DFT results

Calculations on AlCdIr<sub>4</sub>B<sub>4</sub> (C2/m, #12) with PET-MAD-S 1.6 (machine-learned potential) (remark: without LO-TO splitting) yield a highest optical phonon frequency at Γ of 685 cm⁻¹. With MACE-MPA-0 (machine-learned potential), we obtain for Pb<sub>3</sub>STe<sub>2</sub> (I4/mmm, #139) (remark: without LO-TO splitting) a highest optical phonon frequency at Γ of 187 cm⁻¹. Calculations on TiSiO4 (P21) with SevenNet-0 (machine-learned potential) (remark: without LO-TO splitting) yield a highest optical phonon frequency at Γ of 1120 cm⁻¹. Calculations on ScNbO4 (Cmmm) (on the lattice of GaNbO4) with DFT-PBE (remark: without LO-TO splitting) yield a highest optical phonon frequency at Γ of 849 cm⁻¹. Calculations on rock-salt ZrN (+1.5% (110) biaxial strain) with vdW-DF (remark: without LO-TO splitting) yield a highest optical phonon frequency at Γ of 452 cm⁻¹. Calculations on Pd<sub>8</sub>SiGe<sub>3</sub> (P-6m2, #187) with SevenNet-l3i5 (machine-learned potential) (remark: without LO-TO splitting) yield a highest optical phonon frequency at Γ of 277 cm⁻¹. Calculations on Se (P3<sub>1</sub>21, #152) (1.5 GPa) with PBE+D3 (remark: without LO-TO splitting) yield a highest optical phonon frequency at Γ of 203 cm⁻¹. Experimentally, Se (trigonal selenium, P3121) at ambient pressure has a highest zone-centre phonon of 237 cm⁻¹ (single crystal, A1, Raman). Calculations on Hf<sub>3</sub>SiO<sub>8</sub> (C2/m, #12) with DFT-PBE (remark: without LO-TO splitting) yield a highest optical phonon frequency at Γ of 804 cm⁻¹. Calculations on Al2AsP (P3m1) (+3% biaxial strain in the (10-10) plane, other dimensions held) with GFN1-xTB (tight binding) (remark: without LO-TO splitting) yield a highest optical phonon frequency at Γ of 350 cm⁻¹. Calculations on AlGa<sub>2</sub>NAs<sub>2</sub> (P3m1, #156) with DFT-r2SCAN (remark: without LO-TO splitting) yield a highest optical phonon frequency at Γ of 571 cm⁻¹. With SevenNet-l3i5 (machine-learned potential), we obtain for NbTaLi<sub>2</sub>O<sub>6</sub> (R-3, #148) (remark: without LO-TO splitting) a highest optical phonon frequency at Γ of 863 cm⁻¹. With rigid-ion Morse (force field), we obtain for ScAl3O6 (R3) (+1.2% uniaxial strain along [0001]) (remark: without LO-TO splitting) a highest optical phonon frequency at Γ of 868 cm⁻¹. Calculations on pyrite-type AuSb<sub>2</sub> with DFT-r2SCAN (remark: without LO-TO splitting) yield a highest optical phonon frequency at Γ of 161 cm⁻¹. Calculations on InSc<sub>2</sub>YN<sub>4</sub> (I4/mmm, #139) with DFT-r2SCAN (remark: without LO-TO splitting) yield a highest optical phonon frequency at Γ of 541 cm⁻¹. Calculations on SiGe (P3m1, #156) (2 GPa) with Tersoff (force field) (remark: without LO-TO splitting) yield a highest optical phonon frequency at Γ of 530 cm⁻¹. Experiment gives Si0.5Ge0.5 (diamond-type random alloy, Fd-3m) a highest zone-centre phonon of 490 cm⁻¹ (film, 300 K, Raman scattering). Calculations on MoWS<sub>2</sub>Se<sub>2</sub> (P3m1, #156) (+4.5% (0001) biaxial strain) with SevenNet-l3i5+D3(BJ) (machine-learned potential) (remark: without LO-TO splitting) yield a highest optical phonon frequency at Γ of 401 cm⁻¹.